GeSi (space group Pmm2), biaxially strained by +2.4% in the (001) plane / PBE0@PBE / calculated minimum direct energy gap 1.417 eV
Ga2LaPd (space group Cmmm) / DFT-PBE / density of states within about 0.2 eV of the Fermi energy 0.629 states/eV per atom
norsethite BaC2MgO6 (space group R-3c) / DFT-PBE / lattice parameter along the a axis 5.056 Å / cell parameter along the c axis 34.37 Å / density ρ 3.688 g/cm³ / mean nearest-neighbor separation 1.525 Å / shortest O nearest-neighbour distance 1.298 Å / longest O bond length in the first coordination shell 1.298 Å; vs experiment: a = 5.021, c = 33.581 Å (single crystal, 293 K, single-crystal X-ray diffraction); BaC2MgO6 (norsethite): density = 3.84 g/cm³ (calculated from X-ray cell)
InNaS (space group P4/mmm) / DFT-PBE / volume 27.9 Å^3/atom
Nb2S2SeTe (space group P3m1), P3m1-type order, 23% pairs of dissimilar atoms / PBE+D3(BJ) / volume 20.7 Å^3/atom
BiPb2 (space group P63/mmc) / PET-OMAD-S (machine-learned potential) / volume 30.4 Å^3/atom
Mg3O7Zn4 (space group R3m) / DFT-PBE / harmonic average of the effective mass of holes over crystal directions 0.766 m_e
Co2FP (space group R-3m) / PET-OMAD-S (machine-learned potential) / bulk modulus K 184 GPa
AgCo2Ni (space group R3m) / DFT (r2SCAN) / density of states within about 0.2 eV of the Fermi energy 0.843 states/eV per atom / ⟨v_F⟩ 3.490 10⁵ m/s / spin polarization near the Fermi level -68.88 % / largest atomic spin magnetic moment 1.923 Bohr magnetons
MgSe3Te3Zn5 (space group P3m1) / LAK (remark: doubtful: the differences between the cells may be largely numerical noise or rounding) / m_e* 0.19 m_e
NbSb2 (space group C2/m), biaxially strained by -3.6% in the (010) plane / DFT (r2SCAN) / volume 21.9 Å^3/atom; vs experiment: unstrained NbSb2 (C2/m): volume = 22.35 Å³/atom (diffraction)
BaMnSb2 (space group I4/mmm) / DFT-PBE / E_form -0.60 eV/atom
BaS3V (space group P63/mmc), cell parameters taken from BaZrS3 / DFT-PBE / magnetic moment 0.20 μ_B/atom
vacancy-ordered double perovskite Cl6Rb2Te (space group Fm-3m) / AM05 / harmonic average of the effective mass of holes over crystal directions 2.261 m_e
Ag2K2SeTe (space group P4mm), biaxially strained by +2% in the (001) plane / DFT-PBE (remark: without LO-TO splitting) / ω_max(Γ) 123 cm⁻¹
Cr3Mn4O12Sr (space group Im-3) / PBE+U / largest atomic spin magnetic moment 3.850 Bohr magnetons
CuSn3 (space group C2/m), at 4 GPa / DFT-PBEsol / volume 21.5 Å^3/atom
BiGa3GeTe7 (space group P3m1) / r2SCAN+rVV10 / lattice parameter along the a axis 4.100 Å / cell parameter along the c axis 23.62 Å / density ρ 6.683 g/cm³ / mean nearest-neighbor separation 2.839 Å / shortest Ga nearest-neighbour distance 2.717 Å / longest Ga bond length in the first coordination shell 3.058 Å
O2Ti(B), uniaxially strained by -2% along [010] / DFT-PBEsol (remark: doubtful) / harmonic average of the effective mass of holes over crystal directions 3.407 m_e; vs experiment: unstrained TiO2 (anatase, I41/amd): hole mass = 0.8 m_e (298 K)
AlSb / DFT-PBEsol / volume 29.3 Å^3/atom; vs experiment: volume = 28.86 Å³/atom (diffraction)
GaInS2, atomically thin sheet / PBEsol+SOC / calculated minimum direct energy gap 2.146 eV
AsBIn2P2 (space group P3m1) / DFT-PBEsol / density of states within about 0.2 eV of the Fermi energy 0.084 states/eV per atom / G_VRH 24.37 GPa / Young's modulus (Voigt–Reuss–Hill average) 65.71 GPa / elastic stiffness constant C11 88.62 GPa / elastic stiffness constant C12 61.03 GPa / elastic stiffness constant C13 47.26 GPa
O8PbSi2Sn (space group Pmmm) / DFT (LDA) / m_e* 0.25 m_e
AlGa2Sb3 (space group Imm2) / GW (G0W0@PBE) / calculated minimum direct energy gap 0.818 eV
Cd2O6SnTi (space group R3), biaxially strained by -1% in the (0001) plane / DFT-PBEsol / m_e* 0.33 m_e
Au2HgSiTe4 (space group I-42m) / DFT (r2SCAN) / E_form -0.07 eV/atom
Au3Pd3Sn2 (space group Pmm2), (001) plane strained biaxially by -2.4%, remaining dimensions unchanged / DFT-PBEsol / density of states within about 0.2 eV of the Fermi energy 0.392 states/eV per atom / E_strain 22.55 meV per atom / mean in-plane normal stress in the tension-positive convention -9.225 GPa
MgMnSeTe (space group Pmm2) / DFT (r2SCAN) / volume 28.9 Å^3/atom
BaCaSi4 (space group P2/m) / PET-OMAD-S (machine-learned potential) / frequency of the lowest Γ-point optical mode (negative values denote imaginary frequencies) 105.5 cm⁻¹
CuInO8W2 (space group P2), uniaxially strained by -2% along [001] / DFT-PBE (remark: doubtful) / harmonic average of the effective mass of holes over crystal directions 3.147 m_e
SeTeZn2 (space group P3m1) / Stillinger-Weber (force field) (remark: without LO-TO splitting) / ω_max(Γ) 319 cm⁻¹
BiO3Sc (space group R3c) / hybrid DFT (HSE06) / calculated minimum direct energy gap 4.330 eV